Bi2Mg2Ca in P-3m1, (11-20) facet, film thickness 4.8 Å by hybrid DFT (HSE06) → CBM depth below vacuum 3.1 eV
MoWSe4 in Pmma, 2D sheet, 2-layer by hybrid DFT (HSE06) → CBM depth below vacuum 3.7 eV
ilmenite-type SnZnO3 in R-3, (10-11) facet, film thickness 8.9 Å by DFT (PBE) → surface energy per unit area 1.5 J/m2
WMo3ZrHf in R3m by DFT (PBE) → ρ_calc 11.20 g/cm3, mean nearest-neighbour distance 2.838 Å, unit-cell edge length a 5.362 Å, lattice constant c 13.24 Å, W–neighbour distance averaged over the 6 closest atoms 2.696 Å, Mo–neighbour distance averaged over the 6 closest atoms 2.686 Å
Ga4AlP2As3 in I-4m2, (100) surface, 3.9 Å film by DFT (PBE) (remark: doubtful: it includes the strain energy of another functional's geometry) → surface energy per unit area 0.5 J/m2
hcp Cs, (0001) facet, film thickness 4.4 Å by DFT (LDA) → average DOS within approximately ±0.2 eV of the Fermi level 0.917 states/eV per atom
CsCl-type IrAl, neutral interstitial B atom (B_i), Al-rich case, periodic cell with 32 atoms by PET-OMat-S (machine-learned potential) → E_f 4.1 eV
MoWNb2S8 in Pmm2, Ga-for-Nb substitution (GaNb) (site 1 of 2), on 1 of 8 sublattice sites by r2SCAN+D3(BJ) → unit-cell edge length a 3.251 Å, cell length b 12.20 Å, lattice constant c 5.661 Å, average bond length at the dopant site (6 nearest neighbors) 2.490 Å, relative change in volume per atom 0.135 %
CoRh, film, in (100) orientation,, thickness ≈ 8 Å, indexed as {0001} in the underlying hexagonal cell, Ni substituted for the outermost Co by DFT (PBEsol) → net magnetic moment μ 0.9 μB per atom
WTa2CN2 in Amm2, (010) facet, film thickness 9.2 Å by DFT (PBE) → average DOS within approximately ±0.2 eV of the Fermi level 0.570 states/eV per atom
WMoSi4 in Pmmn by DFT (LDA) → average DOS within approximately ±0.4 eV of the Fermi level 0.130 states/eV per atom
MnFeS2O8 in C2/m by DFT (PBEsol) (remark: doubtful: the gap is so narrow that the bands may be inverted) → hole effective mass (harmonic mean over directions) 5.469 m₀
W2NbTa in C2/c, (001) facet, film thickness 9.2 Å by PET-OMAD-S (machine-learned potential) → surface energy per unit area 2.9 J/m2
geikielite (MgTiO3) in R-3 by DFT (PBE) → unit-cell edge length a 5.096 Å, lattice constant c 14.03 Å, ρ_calc 3.793 g/cm3, mean nearest-neighbour distance 1.911 Å, Ti–neighbour distance averaged over the 3 closest atoms 1.871 Å; vs measured: a = 5.053, c = 13.89 Å (ilmenite, powder), density 3.895 g/cm³ (geikielite, 299 K, X-ray cell volume)
Al6Ni2CoRu3 in P-3m1, neutral Ru vacancy (VRu) (site 2 of 2), 36-atom simulation cell, with respect to the elemental phases by MACE-MPA-0 (machine-learned potential) → E_f 1.2 eV
AlPd, film, in (110) orientation,, approximately 9 Å thick, with Mg on the outermost Al sites by DFT (PBEsol) → average DOS within approximately ±0.2 eV of the Fermi level 0.336 states/eV per atom
cotunnite-type ZrO2 in Pnma, (001) facet, film thickness 12.9 Å by DFT (r2SCAN) → calculated minimum direct band gap 3.975 eV; vs measured: bulk ZrO2 (monoclinic, P21/c): smallest direct gap 5.3 eV (electron energy loss spectroscopy)
cuprite Cu2O, (111) facet, film thickness 9.8 Å by DFT (PBEsol) → surface energy per unit area 0.9 J/m2
Al2GaSb3 in P3m1, P-for-Sb substitution (PSb) (next to 1 Al and 3 Ga), on 1 of 12 sublattice sites by PBE+D3(BJ) → calculated largest eigenvalue gap in the neighborhood of the Fermi level 0.242 eV, calculated gap between the highest occupied and lowest unoccupied levels 0.242 eV
C1b MnNiSb by DFT (PBE) → volume per atom 17 Å^3/atom; vs measured: volume 17.35 Å³/atom (diffraction)
In7AlN8 in P-42m by DFT (PBEsol) (remark: doubtful: it includes the strain energy of another functional's geometry) → formation energy -0.2 eV/atom
FeNi in R-3m, (11-20) facet, film thickness 3.8 Å by PET-OMat-S (machine-learned potential) → surface energy per unit area 2.3 J/m2
ZnCd2MgTe4 in Amm2 by r2SCAN+D4 → calculated band gap E_g 1.4 eV
MgCdSn2O6 in R3, neutral Mg interstitial, 40-atom cell, from the pure elements by DFT (PBE) → E_f 0.3 eV